Computed values

Li2BiNbO6 (space group R-3) | DFT-PBE | bulk modulus B0 119 GPa
InGaAlN3 (space group P3m1), under biaxial strain of +0.75% in the (0001) plane | DFT-PBEsol | E(ε) − E(0) 1.387 meV/atom | avg. in-plane stress (+ = tension) 2.501 GPa
vacancy-ordered double perovskite Cs2PdBr6 (space group Fm-3m) | DFT-PBE (remark: doubtful) | reciprocal of the direction-averaged inverse hole effective mass 1.227 m_e
VRuO4 (space group Cmmm), uniaxially strained by +1.2% along [001] | DFT-PBE | longest V–X distance (X = first-shell neighbor) 1.916 Å | average transverse strain -0.374 %
AgPd (space group P3m1), under biaxial strain of -1.2% in the (11-20) plane | AM05 | cell volume per atom 15.4 Å3/atom
LiOH (space group R3m), uniaxially strained by -3% along [0001] | DFT-PBEsol (remark: doubtful) | distance from oxygen to the closest atom in its first coordination shell 0.983 Å | longest O–X distance (X = first-shell neighbor) 0.983 Å
NaGaBiI (space group P6_3mc) | DFT-PBE | crystallographic density Dx 3.937 g/cm³ | average nearest-neighbor distance 2.899 Å | lattice parameter a 5.388 Å | c lattice constant 14.38 Å | Na-site bond length averaged over the 4 nearest neighbours 3.235 Å
InGaAlP3 (space group Imm2) | DFT-PBE | conduction-band effective mass 0.13 m_e
W2CrN3 (space group P-6m2) | SevenNet-l3i5 (machine-learned potential) (remark: not the ground state; without LO-TO splitting) | top zone-centre optical mode 497 cm⁻¹
TaNbO5 (space group I4mm) | DFT-PBEsol | cell volume per atom 18.8 Å3/atom
Ga2ScAlO6 (space group P1), +0.5% biaxial strain in the (100) plane | DFT-PBEsol | computed minimum direct band gap 3.190 eV
ordered SiS0.5Se1.5 (space group C2) | DFT-PBE | conduction-band effective mass 0.56 m_e
ordered Sn0.25Si0.25Ge0.5 (space group R3m) | LAK (remark: doubtful) | DOS within ~0.2 eV of EF 0.012 states/eV per atom
ordered PdGe0.5Si0.5 (space group Pmc2_1), uniaxially strained by -1% along [001] | DFT-PBEsol (remark: doubtful) | DOS within ~0.2 eV of EF 0.245 states/eV per atom
ordered Ta0.25Nb0.75N (space group Pmm2) | WC | computed bandgap 0.39 eV
CuIn5S4Se4 (space group Cmm2), uniaxially strained by -4.5% along [010] | DFT-r2SCAN | computed bandgap 0.46 eV [measured: CuIn5S4Se4 (phase not stated): band gap = 1.3 eV (film, spray-pyrolysed)]
Y3Sc4InN8 (space group Pmmm) | DFT-PBEsol | bulk modulus B0 189 GPa
WHfSTe3, sheet, with the lattice vectors of WMoSTe3 | DFT (LDA) (remark: doubtful) | work function Φ 4.92 eV
InBGe (space group P63/mmc) | DFT-PBE | formation energy 0.43 eV per atom
ordered PbS0.5Te0.5 (space group P4/mmm) | PET-MAD-S 1.6 (machine-learned potential) | formation energy -0.53 eV per atom
Pt4SSe4Te3 (space group P3m1) | PBE+D3(BJ) | cell volume per atom 20.9 Å3/atom
TaVH (space group Cm) | DFT-PBEsol | DOS within ~0.2 eV of EF 0.614 states/eV per atom | mean Fermi speed 4.527 10⁵ m/s
ScBN2 (space group Amm2) | PET-OMAD-S (machine-learned potential) (remark: doubtful: it includes the strain energy of another functional's geometry) | formation energy -0.95 eV per atom
EuZn5Ga (space group P6_3/mmc) | PBE+U | cell volume per atom 18.3 Å3/atom
In2AlAs3 (space group C222) | DFT-r2SCAN | reciprocal of the direction-averaged inverse hole effective mass 0.142 m_e
chalcopyrite CuInSe2 (space group I-42d), +1.5% biaxial strain in the (001) plane, other dimensions held | DFT-r2SCAN | E(ε) − E(0) 4.304 meV/atom | avg. in-plane stress (+ = tension) 1.817 GPa
Ta2NbC3 (space group P-3m1), at 1.5 GPa | PW91 | computed bandgap 0.00 eV
K2LiGaH6 (space group Fm-3m), at 3 GPa | revPBE+D3(BJ) | computed bandgap 1.24 eV
WS2, sheet, strained +1.5% along both in-plane axes | PET-MAD-S 1.6 (machine-learned potential) | lowest zone-centre optic mode frequency (negative when imaginary) 256.0 cm⁻¹
CrMoN2 (space group P4/mmm) | SevenNet-l3i5 (machine-learned potential) | stiffness matrix element C11 362.2 GPa | stiffness matrix element C12 432.9 GPa | stiffness matrix element C13 175.4 GPa | stiffness matrix element C33 536.5 GPa | stiffness matrix element C44 -14.21 GPa
ZrC (space group F-43m), with the lattice vectors of SnC | DFT-HSE06 | computed bandgap 1.13 eV
Cu2FeSnS4 (space group I-42m), +1.5% uniaxial strain along [110] | DFT-PBE | cell volume per atom 20.3 Å3/atom [measured: unstrained Cu2FeSnS4 (I-42m): volume = 19.91 Å³/atom (diffraction)]